First-principles data

compound, space group, system, theory, remark, CBM effective mass [m_e], observed
GeSe2, Fdd2, +5.4% shear strain between [100] and [010], DFT-r2SCAN, -, 0.81, -
NaAg2AlF6, Fm-3m, -, DFT-PBEsol, -, 0.46, -
orthorhombic Sb2Se3, -, +3% shear strain between [001] and [010], rev-vdW-DF2, -, 0.40, unstrained Sb2Se3 (Pnma): electron mass = 2.2 m_e
KNbO3, Pm-3m, at 16 GPa, DFT-r2SCAN, -, 0.40, -
Na2H16SO12, P-1, "+2.25% biaxial strain in the (001) plane, other dimensions held", HSE06+D3, -, 0.53, -
GaAl2B2P5, R3m, -, DFT-PBEsol, -, 0.40, -
Ca3Y3As2PS3, Cm, -, DFT-HSE06, doubtful, 0.30, -
PbHg2S3, P3m1, -, DFT-PBEsol, -, 0.15, -
F, I4/m, -, vdW-DF-cx, doubtful, 4.09, -
C2Br3N, P2_1/c, at 1.5 GPa, HISS+SOC, -, 2.03, -
Na2ZnSiS4, Pc, on the lattice of Ag2ZnSiS4, DFT (LDA), -, 0.30, -
B1 ZnO, -, -, DFT-PBEsol, -, 0.19, ZnO (P63mc): electron mass = 0.3 m_e
SiI3At, Pmn21, at 4 GPa, mTASK, -, 0.58, -
Ba3WO6, Fm-3m, at 5 GPa, DFT-HSE06, -, 0.63, -
Ca5Bi2O2, P4/mmm, -, MS-B86bl, -, 0.19, -
Lu2Cu2SrPbS6, Amm2, -, DFT-PBEsol, -, 0.62, -
LiScO2, R-3m, -, DFT-r2SCAN, -, 0.60, -
Sr4PBiS, I4mm, -, DFT-PBEsol, -, 0.09, -
BaSrCl4, P4/mmm, +2.4% biaxial strain in the (110) plane, TASK, doubtful, 0.87, -
Ac2SeTeBr2, P-3m1, -, DFT-r2SCAN, -, 0.34, -
NiPtF6, R-3, -, DFT-r2SCAN, doubtful, 3.11, -
HfTi2SiO8, Pmmn, -, DFT-r2SCAN, doubtful, 1.48, -
C22H32O4, P-1, -, PBEsol+D3(BJ), -, 1.05, -
HfSn3O8, C222, -, DFT-r2SCAN, -, 0.34, -
C9H5N, P-1, +0.75% biaxial strain in the (001) plane, HLE16, doubtful, 3.60, -
HfGeO4, C2/m, -, DFT-r2SCAN, -, 0.49, -
YAgSSe, P2_1, at 8 GPa, mTASK, -, 0.47, -
BaNa2GeSSe3, Cm, -1% biaxial strain in the (001) plane, GLLB-SC, -, 0.53, -
LiCN, Pnma, +3.6% shear strain between [001] and [010], DFT-PBEsol, -, 1.35, -
WMo2Se6, P-6m2, -3% biaxial strain in the (0001) plane, GFN1-xTB (tight binding), doubtful: it relaxed to a cell whose proportions differ from the given one's by over 8%, 0.71, -
CaH2F4, Fddd, -, EV93, -, 0.60, -
SnPbCd2Br4I4, P-1, +0.75% biaxial strain in the (100) plane, rVV10, -, 0.33, -